First-principles data

Formula & Space group & Case & Method & Calculated band gap [eV] & experiment \\
\hline
monoclinic ordered MgGe₀.₅Si₀.₅N₂ & P2₁, monoclinic & - & HSE06@PBE & 5.1 & - \\
tetragonal KMgSb & P4/nmm, tetragonal & under biaxial strain of -3% in the (110) plane & HSE06@PBE & 1.9 & - \\
monoclinic Ta₂NbC₃ & C2/m, monoclinic & C2/m site ordering & r2SCAN+rVV10 & 0.0 & - \\
Sc3Fe2Si3 & Cmcm & - & TPSS & 0.0 & - \\
orthorhombic NiFe & Fmmm, orthorhombic & - & optB86b-vdW & 0.0 & - \\
SnGeSi2O8 & Pm & - & GLLB-SC & 4.6 & - \\
rhombohedral ordered Ba₀.₅Sr₀.₅HfO₃ & R3m, rhombohedral & - & LDA & 3.6 & - \\
trigonal ordered InSe₀.₆₂₅S₀.₃₇₅ & P3m1, trigonal & - & HSE06@PBE & 1.2 & - \\
LaGaTe3 & P3m1 & - & GW (G0W0@PBE) & 0.6 & - \\
trigonal Cs₄RhAgC₄ & P3̄m1, trigonal & - & HSE06@PBE & 1.6 & - \\
tetragonal CrOsO₆ & P4/mbm, tetragonal & under biaxial strain of +0.5% in the (001) plane & r2SCAN & 0.0 & - \\
rhombohedral RbBe₂BO₃F₂ & R32, rhombohedral & uniaxially strained by -2% along [0001] & HSE06@PBE & 8.0 & unstrained RbBe2BO3F2 (R32): optical gap = 8.18 eV (UV absorption edge) \\
monoclinic MgZn₂S₃ & Cc, monoclinic & - & HSE06@PBE & 3.9 & - \\
AlN & F-43m & - & rev-vdW-DF2 & 3.3 & band gap = 5.34 eV (zinc blende, indirect) \\
orthorhombic Ba₂CdGeO₅ & Pmm2, orthorhombic & 3 GPa & revPBE & 0.0 & - \\
Li3Sb & Fm-3m & - & B3LYP & 1.7 & band gap = 1.25 eV (β) \\